Fe4Y2Si3Ge in Amm2, orthorhombic, under biaxial strain of -1.2% in the (001) plane; DFT-r2SCAN; atomic volume 14.8 Å3/atom
TaNa3Se3S in Cm, monoclinic; DFT-HSE06; atomic volume 31.5 Å3/atom
SnAg2In2Sb in P4mm, tetragonal; DFT (LDA); atomic volume 22.7 Å3/atom
AlCuMo3Nb3 in R3, rhombohedral; DFT-r2SCAN; atomic volume 15.9 Å3/atom
MoWSe4 in Cm, monoclinic; optB88-vdW; atomic volume 21.6 Å3/atom
Ga3Y6Ca2Si in I4mm, tetragonal; HSE12+SOC; atomic volume 27.7 Å3/atom
H4ZnO2Br2 in C2/m, monoclinic; DFT-HSE06; atomic volume 15.7 Å3/atom [lab value: H4ZnO2Br2 (Immm): volume 15.95 Å³/atom (diffraction)]
Ti2Ag in I4/mmm, -1% uniaxial strain along [100]; DFT-PBEsol; atomic volume 16.5 Å3/atom